Computed values

With DFT (LDA), we obtain for Ag2AuSb4 (space group C2/m) a mean atomic volume of 24.0 Å^3/atom. Calculations on Pt<sub>5</sub>Mo<sub>3</sub> (space group P4/mmm) with BEEF-vdW yield a mean atomic volume of 15.7 Å^3/atom. With DFT-HSE06, we obtain for ordered Cd<sub>0.25</sub>Hg<sub>0.25</sub>Zn<sub>0.5</sub>S (space group P1) a mean atomic volume of 22.7 Å^3/atom. Calculations on Ga<sub>5</sub>Co<sub>2</sub>Ru<sub>3</sub> (space group R-3m) with MACE-MPA-0 (machine-learned potential) yield a mean atomic volume of 13.3 Å^3/atom. Calculations on AlGaZn<sub>2</sub>La (space group Imm2) (P = 4 GPa) with DFT-r2SCAN yield a mean atomic volume of 18.7 Å^3/atom. In the lab, unstrained WP (Pnma) shows a volume of 14.39 Å³/atom (diffraction). Calculations on orthorhombic WP (ε_[010] = +1.5%, uniaxial) with DFT-r2SCAN yield a mean atomic volume of 14.7 Å^3/atom. Experiment gives MgAg2Zn (Fm-3m) a volume of 16.78 Å³/atom (diffraction). Calculations on MgAg2Zn (space group P4/mmm) with DFT-HSE06 yield a mean atomic volume of 17.2 Å^3/atom. With PET-MAD-S 1.6 (machine-learned potential), we obtain for MgAg<sub>2</sub>GeSe<sub>2</sub>Te<sub>2</sub> (space group P1) a mean atomic volume of 29.1 Å^3/atom. Calculations on PInO<sub>3</sub> (space group Pnma) with DFT-r2SCAN yield a mean atomic volume of 12.1 Å^3/atom. Calculations on SnYbLi (space group P-6m2) with DFT-r2SCAN yield a mean atomic volume of 24.0 Å^3/atom. Calculations on MnCu<sub>2</sub>SiS<sub>3</sub>Se (space group Cm) (P = 7.5 GPa) with DFT-HSE06 yield a mean atomic volume of 17.9 Å^3/atom. With rVV10, we obtain for tetragonal CHN (space group I4mm) (at 2 GPa) a mean atomic volume of 10.8 Å^3/atom. With DFT-PBEsol, we obtain for GaMo (space group I4<sub>1</sub>/amd) a mean atomic volume of 15.2 Å^3/atom. With DFT-HSE06, we obtain for MgCd2Zn4Te7 (space group R3m) (at 1 GPa) a mean atomic volume of 30.7 Å^3/atom. Experimentally, YSb (Fm-3m) has a volume of 29.28 Å³/atom (diffraction). Calculations on B2 YSb with vdW-DF-cx yield a mean atomic volume of 26.9 Å^3/atom. Calculations on Ga<sub>2</sub>Pd<sub>3</sub> (space group P-3m1) with PET-MAD-S 1.6 (machine-learned potential) yield a mean atomic volume of 15.7 Å^3/atom.